compound, space group, method, remark, result, measured
rhombohedral CaAl2As2, #166, optB88-vdW, -, hole effective mass mh* harmonically averaged over directions 0.168 m₀, -
monoclinic Sn2Ge2STe2Se, #6, r2SCAN, -, hole effective mass mh* harmonically averaged over directions 0.539 m₀, -
Cs3Br2I, P-3m1, PBEsol, -, hole effective mass mh* harmonically averaged over directions 2.191 m₀; Voigt–Reuss–Hill shear modulus 5.27 GPa; Hill Young's modulus EH 13.73 GPa; C11 18.39 GPa; C12 6.64 GPa, -
NaTlCdS2, C2/m, PBEsol, -, hole effective mass mh* harmonically averaged over directions 0.455 m₀; Voigt–Reuss–Hill shear modulus 13.23 GPa; Hill Young's modulus EH 34.39 GPa; ν (Hill average) 0.300; polycrystalline longitudinal sound velocity 2.943 km s⁻¹, -
tetragonal RbKCa2Sb2, #99, PBEsol, doubtful, hole effective mass mh* harmonically averaged over directions 2.544 m₀, -
monoclinic Gd3YO4F4, #8, HSE06, doubtful, hole effective mass mh* harmonically averaged over directions 2.829 m₀, -
rhombohedral strontium carbonate, #160, PBEsol+D3(BJ), -, hole effective mass mh* harmonically averaged over directions 1.661 m₀; Voigt–Reuss–Hill shear modulus 33.60 GPa; Hill Young's modulus EH 84.85 GPa; C11 181.0 GPa; C12 56.80 GPa, SrCO3 (Pnma): shear modulus = 31 GPa (Brillouin scattering)
orthorhombic Mg2ZnCd2S5, #44, LDA, -, hole effective mass mh* harmonically averaged over directions 0.630 m₀, -
orthorhombic Ba2MgAs2, #36, MN15-L, -, hole effective mass mh* harmonically averaged over directions 0.515 m₀, -
Li2BaCaP2, P-3m1, LDA, -, hole effective mass mh* harmonically averaged over directions 0.206 m₀; Voigt–Reuss–Hill shear modulus 38.57 GPa; Hill Young's modulus EH 92.90 GPa; C11 111.1 GPa; C12 23.30 GPa, -
VFe4AlSi2, R-3m, r2SCAN+rVV10, -, hole effective mass mh* harmonically averaged over directions 0.552 m₀, -
triclinic Ga4Se2TeS3, #1, PBEsol, -, hole effective mass mh* harmonically averaged over directions 0.752 m₀; Voigt–Reuss–Hill shear modulus 20.46 GPa; Hill Young's modulus EH 50.64 GPa; largest normal-mode wavenumber at the simulation cell's Brillouin-zone center 322.8 1/cm; mixing enthalpy with respect to Imm2 Ga2SeTe2 and Imm2 Ga2SeS2 19.24 meV atom⁻¹; ν (Hill average) 0.237, -
tetragonal CsMgSb, #129, LDA, -, hole effective mass mh* harmonically averaged over directions 0.476 m₀; Voigt–Reuss–Hill shear modulus 14.14 GPa; Hill Young's modulus EH 35.61 GPa; C11 54.29 GPa; C12 8.53 GPa, -
monoclinic Ag2N2C2SO, #6, rVV10, doubtful, hole effective mass mh* harmonically averaged over directions 0.811 m₀, -
rhombohedral Mg3ZnSi2S8, #166, PBEsol, -, hole effective mass mh* harmonically averaged over directions 0.674 m₀; Voigt–Reuss–Hill shear modulus 39.51 GPa; Hill Young's modulus EH 102.4 GPa; largest normal-mode wavenumber at the simulation cell's Brillouin-zone center 468.6 1/cm; mixing enthalpy with respect to Fd-3m Mg2SiS4 and Fd-3m Zn2SiS4 3.485 meV atom⁻¹; ν (Hill average) 0.296, -
monoclinic KC2N2Br, #12, PBEsol, -, hole effective mass mh* harmonically averaged over directions 2.500 m₀; Voigt–Reuss–Hill shear modulus 2.77 GPa; Hill Young's modulus EH 7.59 GPa; ν (Hill average) 0.371; polycrystalline longitudinal sound velocity 2.634 km s⁻¹, -